AlF7Sn (Imma, #74) by HSE06 => computed E_g 7.41 eV
PbS3Zr (Pnma, #62) by G0W0 with spin-orbit coupling => computed E_g 2.27 eV
Ge2SSe (P2_1/m, #11) by r2SCAN+rVV10 => computed E_g 1.21 eV [observed: Ge2SSe (alloy, Pnma): band gap = 1.28 eV (optical absorption)]
AgO3Sb (Pn-3, #201) by r²SCAN => computed E_g 0.75 eV [observed: AgO3Sb (phase not stated): band gap = 2.4 eV]
β-O2Se by HSE06 => computed E_g 5.20 eV
BrIMg (P3m1, #156) by HSE06 => computed E_g 4.27 eV
Cd4Se3Te (P-4m2, #115) by HSE06 => computed E_g 1.35 eV
Cd4Ge3Mn2S18Zn9 (P3m1, #156) by HSE06 => computed E_g 1.58 eV
LiNbO3-type GeO3Zn (R3c, #161) by r²SCAN => computed E_g 2.45 eV
BI7Si (R3, #146) by HSE06 => computed E_g 3.56 eV
rock-salt CdS (Fm-3m, #225) by HSE06 => computed E_g 1.23 eV [observed: CdS (wurtzite, P63mc): band gap = 2.41 eV (300 K)]
Al2CuGaO5 (Pnma, #62) by r²SCAN => computed E_g 1.51 eV
HfNiSe4 (P-1, #2) by r2SCAN+rVV10 => computed E_g 0.07 eV
GeSi2N4 (Fd-3m) by HSE06 => computed E_g 4.71 eV
B10BeC4 (C2, #5) by HSE06 => computed E_g 2.16 eV
LaLuTe3 (Pnma, #62) by r2SCAN+rVV10 => computed E_g 0.39 eV